Simulation summary

ZnSiPBi [Cc]
functional: MACE-MPA-0 (machine-learned potential)
remark: without LO-TO splitting
highest optical phonon frequency at Γ: 412 cm-1

VNbMoMn [P4<sub>2</sub>/mmc]
functional: SevenNet-l3i5 (machine-learned potential)
lowest q = 0 optical phonon frequency ν<sub>opt</sub> (minus sign if imaginary): 105.5 cm-1

Bi<sub>2</sub>Sb<sub>4</sub>SeTe<sub>8</sub> [P3m1]
functional: AK13
directionally averaged hole effective mass (harmonic mean): 0.196 m_0

Sn<sub>4</sub>WSe<sub>10</sub> [R3m]
functional: rVV10
atomic volume: 25.1 Å^3/atom

ordered CsSbTe<sub>0.5</sub>Se<sub>1.5</sub> [P1]
functional: B3LYP
theoretical bandgap: 2.48 eV

Sn<sub>4</sub>NO [I4<sub>1</sub>md]
functional: optB86b-vdW
remark: doubtful: it includes the strain energy of another functional's geometry
enthalpy of formation: -0.07 eV/atom

CrAsSiO [Pmmn], ↑↑↓↓
functional: MS0
remark: doubtful: the cell may not be fully relaxed
density of states within about 0.4 eV of the Fermi energy: 0.269 states/eV per atom
largest atomic spin magnetic moment: 3.568 μB

Ag<sub>2</sub>MgSiO<sub>4</sub> [I-4], under 2 GPa pressure
functional: DD-RSH-CAM
theoretical bandgap: 3.77 eV

delafossite CuScO<sub>2</sub> [R-3m]
functional: B3LYP
theoretical smallest direct gap: 4.074 eV
Voigt–Reuss–Hill shear modulus: 51.60 GPa
E<sub>VRH</sub>: 137.8 GPa
elastic tensor component C<sub>11</sub>: 218.0 GPa
elastic tensor component C<sub>12</sub>: 67.27 GPa
elastic tensor component C<sub>13</sub>: 90.56 GPa
measured: optical gap = 3.88 eV (3-layer polytype, powder, UV-vis absorption spectra)

Cd3Be2Se4Te [Imm2]
functional: DFT (LDA)
atomic volume: 23.2 Å^3/atom

Ba2SrAg3In9 [Fmm2]
functional: hybrid DFT (HSE06)
density of states within about 0.4 eV of the Fermi energy: 0.375 states/eV per atom

ZnIn2Se4 [P-42m]
functional: DFT (LDA)
B<sub>0</sub>: 47 GPa

V<sub>6</sub>Ni<sub>3</sub>Pt [Amm2], under 8 GPa pressure
functional: PET-OMat-S (machine-learned potential)
atomic volume: 12.2 Å^3/atom

Mn2AgSnS4 [I-4, tetragonal]
functional: DFT (r2SCAN)
remark: doubtful
density of states within about 0.2 eV of the Fermi energy: 0.591 states/eV per atom

Hf<sub>2</sub>VSe<sub>4</sub>Te<sub>2</sub> [C2/m]
functional: rev-vdW-DF2
density of states within about 0.2 eV of the Fermi energy: 0.566 states/eV per atom
electron spin polarization in an energy window around E<sub>F</sub>: 69.43 %
largest atomic spin magnetic moment: 1.410 μB

C3GeSi10 [R3m]
functional: SevenNet-l3i5 (machine-learned potential)
enthalpy of formation: 0.28 eV/atom

InGaAl5As7 [R3m, No. 160], lattice parameters set to InGaAl5P7 values
functional: mTASK
theoretical bandgap: 1.71 eV

orthorhombic BaTiO<sub>3</sub>, +4.5% [010]/[100] shear strain
functional: mTASK
remark: doubtful
directionally averaged hole effective mass (harmonic mean): 1.461 m_0

AlB2-type ZrB2 [P6/mmm]
functional: MS-PBEl
density of states within about 0.2 eV of the Fermi energy: 0.106 states/eV per atom

Mg<sub>2</sub>HgMnTe<sub>4</sub> [P3m1]
functional: LDA (VWN)
remark: not the ground state; doubtful: the gap is so narrow that the bands may be inverted
directionally averaged hole effective mass (harmonic mean): 0.213 m_0

Sc<sub>3</sub>Ag<sub>3</sub>VS<sub>8</sub> [R-3m]
functional: DFT (r2SCAN)
magnetic moment per atom: 0.07 Bohr magnetons per atom

CaGa<sub>4</sub>O<sub>7</sub> [C2/c]
functional: DD-r²SCANH
theoretical bandgap: 5.92 eV

C<sub>22</sub>H<sub>18</sub>O<sub>2</sub> [P-1], under 1 GPa pressure
functional: rVV10
remark: without LO-TO splitting
highest optical phonon frequency at Γ: 3165 cm-1

Pd<sub>3</sub>Ni<sub>3</sub>Cd<sub>2</sub> [Pmmm]
functional: PBEsol+DMFT
largest long-lived d-shell local moment in the paramagnetic state: 0.754 μB
largest instantaneous d-electron local moment: 1.026 μB
effective mass enhancement: 5.473

AlGaO3 [R3c]
functional: DFT (LDA)
remark: doubtful: it includes the strain energy of another functional's geometry
enthalpy of formation: -2.79 eV/atom

alpha-cristobalite SiO<sub>2</sub>
functional: DFT-PBEsol
atomic volume: 14.9 Å^3/atom
measured: volume = 14.36 Å³/atom (301 K, diffraction)

SnPAs<sub>2</sub> [R3m]
functional: rVV10
remark: without LO-TO splitting
highest optical phonon frequency at Γ: 340 cm-1

Nb<sub>4</sub>Si<sub>3</sub> [I4/mmm]
functional: DFT (r2SCAN)
density of states within about 0.2 eV of the Fermi energy: 0.578 states/eV per atom

NaBa2O6At [Fm-3m]
functional: PET-MAD-S 1.6 (machine-learned potential)
Voigt–Reuss–Hill shear modulus: 53.00 GPa
E<sub>VRH</sub>: 130.7 GPa
elastic tensor component C<sub>11</sub>: 161.4 GPa
elastic tensor component C<sub>12</sub>: 41.64 GPa
elastic tensor component C<sub>44</sub>: 48.85 GPa
ν (Hill average): 0.233

NbTe [P63/mmc]
functional: r²SCAN+rVV10
density of states within about 0.2 eV of the Fermi energy: 0.664 states/eV per atom
average Fermi velocity: 4.658 10⁵ m/s

PdGe<sub>2</sub> [Cmce]
functional: WC
theoretical bandgap: 0.00 eV

CaAu2Sn7 [I4/mmm]
functional: HSE12
density of states within about 0.2 eV of the Fermi energy: 0.383 states/eV per atom